| crystal | space group | case | method | remark | K0 [GPa] | observed |
|---|---|---|---|---|---|---|
| GaAlPN | Pmm2 | - | r²SCAN | - | 127 | - |
| ScZrTi2P2 | I4mm | - | PBEsol | - | 143 | - |
| CaZn2In | Fm-3m | - | PET-OMAD-S (machine-learned potential) | - | 51 | - |
| Zr3Ti3AgIn | R3 | - | SevenNet-l3i5 (machine-learned potential) | - | 98 | - |
| MgHg5S3Se3 | P3m1 | - | PBEsol | - | 54 | - |
| SnPbTi2O6 | I4mm | - | r²SCAN | doubtful: two programs disagree under PBEsol | 75 | - |
| Pd2SSe | P-4m2 | - | PBEsol | - | 103 | - |
| RuRh3 | Pmmm | - | PET-MAD-S 1.6 (machine-learned potential) | - | 253 | - |
| HfTi3CN3 | Pm-3m | - | PBEsol | - | 289 | - |
| CaGa2S2Te2 | C2 | - | PBEsol | - | 31 | - |
| MgSO4 | Cmcm | at 2.5 GPa | r²SCAN | - | 92 | MgSO4 (Cmcm): bulk modulus = 64.11 GPa (neutron powder diffraction to 6.4 GPa at room temperature) |
| Cd2SnSiAsSb3 | P1 | - | PET-OMat-S (machine-learned potential) | - | 41 | - |
| ScAgSnS3 | Cmc21 | - | SevenNet-0+D3(BJ) (machine-learned potential) | doubtful | 41 | - |
| B4N2AsP | Pm | - | HSE06 | - | 225 | - |
| GaAl2BAs4 | P3m1 | - | PET-OMAD-S (machine-learned potential) | - | 76 | - |
| PtRh2Ga | Cmmm | - | PBEsol | - | 250 | - |